DFT results

## LaY3N4 (Pm-3m)
PBEsol results
volume: 15.3 Å³ per atom

## Ni2PtSi3 (P-4m2, #115)
r²SCAN results
volume: 13.6 Å³ per atom

## Hf2Y2O7 (C2/m, #12)
MACE-MPA-0 (machine-learned potential) results
volume: 16.6 Å³ per atom

## Ba4HfO6 (R-3c)
SevenNet-0 (machine-learned potential) results
volume: 19.0 Å³ per atom

## PbSiCl6 (C2, #5)
PBE+D3(BJ) results
volume: 29.4 Å³ per atom

## ordered W0.5Mo0.5Se2 (C2/m, #12)
PBE+D3(BJ) results
volume: 19.7 Å³ per atom

## ordered Al0.5In0.5 (P4/mmm, #123)
PBEsol results
volume: 21.2 Å³ per atom

## TiSi (Cmmm)
PBE results
volume: 14.6 Å³ per atom

## M'-TaYO4
PET-OMAD-S (machine-learned potential) results
volume: 12.1 Å³ per atom
measured: volume = 12.21 Å³/atom (diffraction)

## CuCoSi2 (Pmc21, #26)
MACE-MPA-0 (machine-learned potential) results
remark: doubtful: it relaxed to a cell whose proportions differ from the given one's by over 8%
volume: 12.3 Å³ per atom

## ordered PbCdSnTe0.5Se2.5 (Cm, #8)
PBEsol results
volume: 26.5 Å³ per atom

## B2 RuAl
PET-OMat-S (machine-learned potential) results
volume: 13.6 Å³ per atom
measured: volume = 13.39 Å³/atom (diffraction)

## ordered In0.25Ga0.75Sb (Pmm2, #25)
r²SCAN results
volume: 30.4 Å³ per atom

## SnCSi10 (C222, #21)
GFN1-xTB (tight binding) results
volume: 20.2 Å³ per atom

## Mo3GeSi5 (Cm, #8)
PBE results
volume: 14.0 Å³ per atom

## Ga2Al2SiO8 (C2/m)
MACE-MPA-0+D3(BJ) (machine-learned potential) results
volume: 10.0 Å³ per atom